hcp Mg [P63/mmc, #194] by HSE06+D3 -> volume per atom 21.3 Å³ per atom [observed: volume = 23.79 Å³/atom (diffraction)]
LaP12Ru4 [Im-3, #204] by PBE0 -> volume per atom 15.2 Å³ per atom
SnGeS3 [P21/c] by revPBE (remark: it relaxed far from the starting structure) -> volume per atom 37.4 Å³ per atom [observed: volume = 24.47 Å³/atom (diffraction)]
BBr3O7Pb7 [C2/c, #15] by r2SCAN+rVV10 -> volume per atom 21.0 Å³ per atom [observed: volume = 21.17 Å³/atom (293 K, diffraction)]
BiSbSe2Te [R3m, #160] by revPBE+D3 -> volume per atom 28.2 Å³ per atom
monoclinic O3W [P21/c, #14] by MS2 -> volume per atom 13.6 Å³ per atom [observed: volume = 13.24 Å³/atom (diffraction)]
Ba2GaSe4 [P21/c, #14] by B3LYP -> volume per atom 33.1 Å³ per atom
L12 PbPd3 by RPBE -> volume per atom 17.9 Å³ per atom [observed: volume = 16.16 Å³/atom (diffraction)]
BaSn5 [P6/mmm, #191] by HSE06 -> volume per atom 29.9 Å³ per atom
FeLa4S10Sb2 [Pbcm, #57] by r2SCAN+rVV10 -> volume per atom 22.4 Å³ per atom [observed: volume = 22.43 Å³/atom (293 K, diffraction)]
AsS4Tl3 [Pnma, #62] by HSE06 -> volume per atom 29.9 Å³ per atom [observed: volume = 27.39 Å³/atom (diffraction)]
α-MnS [Fm-3m, #225] by r2SCAN -> volume per atom 17.3 Å³ per atom [observed: volume = 17.82 Å³/atom (diffraction)]
wurtzite-derived N3PZn2 by HSE06 -> volume per atom 10.5 Å³ per atom
Bi2Ca [Cmcm, #63] by r2SCAN+D3 -> volume per atom 30.4 Å³ per atom [observed: volume = 30.82 Å³/atom (diffraction)]
LiNZn [F-43m, #216] by HSE06+D3 -> volume per atom 9.2 Å³ per atom [observed: volume = 9.67 Å³/atom (diffraction)]
BaGa2Ge2O8 [P21/c] by r2SCAN+D4 -> volume per atom 15.6 Å³ per atom [observed: volume = 15.61 Å³/atom (diffraction)]
L12 Al3Li by r2SCAN+D3 -> volume per atom 15.7 Å³ per atom
orthorhombic O3TiY by RPBE -> volume per atom 12.0 Å³ per atom [observed: volume = 11.47 Å³/atom (127 K, diffraction)]
beta-Ag2Te by r2SCAN0 -> volume per atom 23.2 Å³ per atom [observed: volume = 22.58 Å³/atom (295 K, diffraction)]
NiNb2O6 [Pbcn] by RPBE -> volume per atom 11.8 Å³ per atom [observed: volume = 11.16 Å³/atom (diffraction)]
cubic O3Y2 [Ia-3, #206] by PBE -> volume per atom 15.1 Å³ per atom [observed: volume = 14.90 Å³/atom (295 K, diffraction)]
CuNb2Se12Tl3 [P21/c, #14] by SCAN -> volume per atom 27.3 Å³ per atom [observed: volume = 26.09 Å³/atom (175 K, diffraction)]
corundum-type Mg4O9Ta2 by r2SCAN+D3 -> volume per atom 10.7 Å³ per atom [observed: volume = 10.82 Å³/atom (diffraction)]
C2GeTi3 MAX phase by rev-vdW-DF2 -> volume per atom 12.2 Å³ per atom